Hf2MnPt9 (space group P4/mmm), spins alternating (110) planes by HSE06 → magnetic moment per atom 0.0 μ_B/atom
VHf2S2Se4 (space group No. 164), +1.6% [0001] uniaxial strain by LDA → magnetic moment per atom 0.1 μ_B/atom
Fe3MnB4 (space group No. 12) by r²SCAN → magnetic moment per atom 1.0 μ_B/atom
Ti2NbMoSe8 (space group Cm) by r2SCAN+rVV10 → magnetic moment per atom 0.2 μ_B/atom
AlGaPd2Co2Ti2 (space group No. 115), lattice parameters set to Mn2Co2Pd2GaAl values by PBEsol → magnetic moment per atom 0.1 μ_B/atom
Cr2PdTe6 (space group P-31m), at 2 GPa by PBEsol+SOC → magnetic moment per atom 0.6 μ_B/atom
CrAgTe2 (space group No. 8) by PBEsol (remark: not the ground state) → magnetic moment per atom 0.0 μ_B/atom
Ni7Fe3 (space group No. 12), biaxially strained by +4.5% in the (001) plane by HSE03 → magnetic moment per atom 1.6 μ_B/atom [expt.: unstrained Fe0.3Ni0.7 (alloy, Fm-3m): saturation moment per atom 1.26 μB (magnetisation)]
Eu2H3Cl (space group No. 164), biaxially strained by +0.8% in the (0001) plane by GAM → magnetic moment per atom 2.3 μ_B/atom
Gd2CN2O2 (space group No. 164), biaxially strained by +1.5% in the (0001) plane by PBEsol+SOC → magnetic moment per atom 2.0 μ_B/atom
UPTe (space group P4/nmm) by BEEF-vdW → magnetic moment per atom 0.7 μ_B/atom [expt.: UPTe (I4/mmm): saturation moment per atom 0.4567 μB (5 K, spontaneous moment from easy-axis magnetisation)]
Cr5Ge3C (space group No. 193) by r²SCAN → magnetic moment per atom 0.8 μ_B/atom